tantalum tetratelluride in P4/mcc by optPBE-vdW -> volume 30.9 Å3/atom [measured: TaTe4 (P4cc): volume 28.89 Å³/atom (diffraction)]
CsKRbIrH₆ in F-43m by PET-OMAD-S+D3(BJ) (machine-learned potential) -> volume 15.3 Å3/atom
copper germanide in Pm-3m by r2SCAN+rVV10 -> volume 12.3 Å3/atom
SiGe in P6₃/mmc by PET-MAD-S 1.6 (machine-learned potential) -> volume 17.7 Å3/atom
ScCuOTe in P4/nmm by DFT-PBEsol -> volume 16.4 Å3/atom
MoPdNi₂Ge₂ in P4mm, -1% uniaxial deformation along [001] by DFT (r2SCAN) -> volume 13.5 Å3/atom
Ti₃Ru₂Ga in P4/mmm by vdW-DF-cx -> volume 14.5 Å3/atom
AlZr in P-3m1 by DFT-PBEsol -> volume 19.9 Å3/atom
CoAuSn2 in P-3m1 by MACE-MPA-0 (machine-learned potential) -> volume 19.8 Å3/atom
AlBN₂ in Cm, biaxially strained by +1% in the (100) plane by DFT (LDA) -> volume 8.9 Å3/atom
Au₃Cu in Pm-3m by DFT (r2SCAN) -> volume 16.1 Å3/atom [measured: volume 17.07 Å³/atom (diffraction)]
titanium nitride in P-62m by GFN1-xTB (tight binding) -> volume 9.8 Å3/atom [measured: TiN (Fm-3m): volume 9.49 Å³/atom (diffraction)]
CoAlO₃ in R-3 by DFT (r2SCAN) -> volume 8.5 Å3/atom
Cd₄SSe₃ in Pm, biaxially strained by -0.8% in the (001) plane by PET-OMat-S (machine-learned potential) -> volume 28.7 Å3/atom
MgZrFe₄ in F-43m by EAM (force field) -> volume 14.0 Å3/atom
CuBC4N4 in P-43m, +2.4% biaxial strain in the (111) plane by r2SCAN+D3(BJ) -> volume 15.6 Å3/atom
CdScSbTe in R3m by PET-OMat-S (machine-learned potential) -> volume 36.3 Å3/atom
In2Ga2PSbN2 in Pm by r2SCAN+SOC -> volume 19.2 Å3/atom
ZrIrZnIn in F-43m, -1% uniaxial strain along [110] by DFT-PBEsol -> volume 17.0 Å3/atom
TiGe3 in I4/mmm by PET-OMAD-S (machine-learned potential) -> volume 16.4 Å3/atom
Ba₂MgInAu₄Zn₄ in C2/m by hybrid DFT (HSE06) -> volume 23.3 Å3/atom
alpha-PbO2 in Pbcn, +1% uniaxial strain along [100] by DFT-PBEsol -> volume 13.7 Å3/atom [measured: unstrained PbO2 (Pbcn): volume 13.49 Å³/atom (diffraction)]
InGa₂N₂As in Imm2, biaxially strained by +0.75% in the (001) plane by MS-PBEl -> volume 16.3 Å3/atom
CaGaH₅ in F-43m by PET-OMAD-S+D3(BJ) (machine-learned potential) -> volume 8.8 Å3/atom
Cd₂GeS₄ in I-4 by DFT (LDA) -> volume 22.1 Å3/atom
RbK₂TlI₄ in P2/m by WC -> volume 43.9 Å3/atom
ZnAlAsS in R3m, biaxially strained by +2% in the (10-10) plane by DFT-PBEsol -> volume 21.6 Å3/atom
potassium hexafluorotitanate in Fm-3m by hybrid DFT (HSE06) -> volume 16.5 Å3/atom [measured: K2TiF6 (P-3m1): volume 14.63 Å³/atom (diffraction)]
CdI2-type hafnium disulfide, under 1 GPa by optB88-vdW -> volume 21.3 Å3/atom
CdSiN₂ in I-42d, biaxially strained by -2.4% in the (001) plane by DFT-PBEsol -> volume 11.6 Å3/atom
Zr₃Co₂In₃ in P-62m by DFT (r2SCAN) -> volume 18.8 Å3/atom
Ni₃In in Pm-3m by BEEF-vdW -> volume 13.3 Å3/atom